Calculated properties

crystal & symmetry & system & functional & result & observed \\
\hline
YGaF6 & Fm-3m & -1% biaxial strain in the (001) plane & DFT-HSE06 & calculated lowest direct band-gap energy E_dir 9.111 eV & - \\
In2N4ScY & C2/m & - & DFT-r2SCAN & calculated lowest direct band-gap energy E_dir 2.402 eV & - \\
HfSSe & P3m1 & - & PBEsol0 & calculated lowest direct band-gap energy E_dir 2.530 eV & - \\
ordered In0.2Ga0.6Al0.2N & R3m & - & DFT-HSE06 & calculated lowest direct band-gap energy E_dir 1.940 eV & - \\
Al4SiC4 & P63mc & +1.5% biaxial strain in the (0001) plane, other dimensions held & DFT (LDA) & calculated lowest direct band-gap energy E_dir 1.786 eV & unstrained Al4SiC4 (hexagonal wurtzite-type Al4SiC4, P63mc): smallest direct gap = 3.2 eV (phase modulated spectroscopic ellipsometry) \\
Mn2Se4Sn & Cmmm & - & DFT-HSE06 & calculated lowest direct band-gap energy E_dir 1.323 eV; largest local magnetic moment (spin contribution) 4.581 μ_B & - \\
SrMgOTe & P63mc & - & DFT-HSE06 & calculated lowest direct band-gap energy E_dir 3.095 eV; directionally averaged hole effective mass (harmonic mean) 0.461 m_0; polycrystalline shear modulus in the Voigt-Reuss-Hill approximation 24.50 GPa; modulus of elasticity (Hill average) 62.64 GPa; elastic constant C11 81.21 GPa; elastic constant C12 35.20 GPa & - \\
BrCsF2 & Pnnm & pressure: 4 GPa & DFT-r2SCAN & calculated lowest direct band-gap energy E_dir 3.935 eV & - \\
AlBN2 & Pmc21 & - & DFT (LDA) & calculated lowest direct band-gap energy E_dir 4.681 eV & - \\
Cu2MgSeSiTe3 & Cm & - & DFT-PBEsol & calculated lowest direct band-gap energy E_dir 0.667 eV & - \\
PdSe2Br2Cl4 & P-1 & at 4 GPa & HSE06+D3 & calculated lowest direct band-gap energy E_dir 2.877 eV & - \\
MgCd2SSe2 & P3m1 & - & PBE0 & calculated lowest direct band-gap energy E_dir 2.440 eV & - \\
As2SSn2Te4 & P-3m1 & - & DFT (LDA) & calculated lowest direct band-gap energy E_dir 0.270 eV & - \\
half-Heusler GePdTi & - & - & DFT-PBEsol & calculated lowest direct band-gap energy E_dir 1.528 eV & - \\
ordered In0.2Sc0.2Ga0.2Al0.4N & Cm & - & DFT-HSE06 & calculated lowest direct band-gap energy E_dir 3.171 eV & - \\
IrSiTa & F-43m & - & BLYP & calculated lowest direct band-gap energy E_dir 1.348 eV & - \\